PW91 predicts that Ni<sub>7</sub>Si<sub>4</sub> [P-6m2, No. 187] has a volume of 11.6 Å³/atom. PBEsol predicts that In<sub>3</sub>Ga<sub>2</sub>AlN<sub>6</sub> [P3m1, No. 156] (under uniaxial strain of -0.5% in the [0001] direction) has a mean transverse strain of 0.123 %. PBE predicts that CoNiGeSi [P2<sub>1</sub>, No. 4] (under biaxial strain of -1% in the (001) plane) has a lattice constant a of 4.534 Å, a lattice constant b of 4.513 Å, a lattice constant c of 4.643 Å, a density of 7.634 g/cm³, a mean distance to the nearest neighbour of 2.363 Å and a shortest distance from Ge to its first shell of neighbours of 2.395 Å. GFN1-xTB (tight binding) gives WMo<sub>2</sub>S<sub>6</sub> [P3m1, No. 156] (under uniaxial strain of +2% in the [11-20] direction) (remark: doubtful: it relaxed to a cell whose proportions differ from the given one's by over 8%) a hole mass (harmonic mean over directions) of 0.742 m_e, an energy relative to the unstrained cell of 3.237 meV/atom and a uniaxial stress, positive in tension of 2.917 GPa. PET-OMat-S (machine-learned potential) gives InAlPSb [Pmm2] (at 1.5 GPa) a volume of 21.9 Å³/atom. PBEsol predicts that hexagonal close-packed ruthenium has a density of states within about 0.2 eV of the Fermi level of 0.791 states/eV per atom and a mean Fermi velocity of 6.590 10⁵ m/s. EAM (force field) gives AgCu<sub>2</sub>Al [R3m, No. 160] a volume of 14.6 Å³/atom. PBEsol gives Si3As4 [P63/m] a density of 3.723 g/cm³, a mean distance to the nearest neighbour of 2.377 Å, a lattice constant a of 10.08 Å, a lattice constant c of 3.891 Å and a mean distance from the As site to its 3 nearest neighbours of 2.390 Å. GFN1-xTB (tight binding) gives InB7N8 [Cmm2] (remark: doubtful: it relaxed to a cell whose proportions differ from the given one's by over 8%) a hole mass (harmonic mean over directions) of 0.876 m_e. HSE06@PBE gives Rb<sub>2</sub>PdTe<sub>2</sub> [Immm, No. 71] (+3% (001) biaxial strain, out-of-plane dimension fixed) a computed band gap of 0.87 eV. rev-vdW-DF2 predicts that h-boron nitride (under biaxial strain of -3% in the (0001) plane) has an energy relative to the unstrained cell of 59.24 meV/atom and a mean in-plane stress, positive in tension of -37.80 GPa. PET-OMat-S+D3(BJ) (machine-learned potential) gives 2H-silicon carbide [P6<sub>3</sub>mc, No. 186] (under biaxial strain of -1% in the (0001) plane) a volume of 10.1 Å³/atom. In the lab, unstrained SiC (P63mc) shows a volume of 10.34 Å³/atom (diffraction).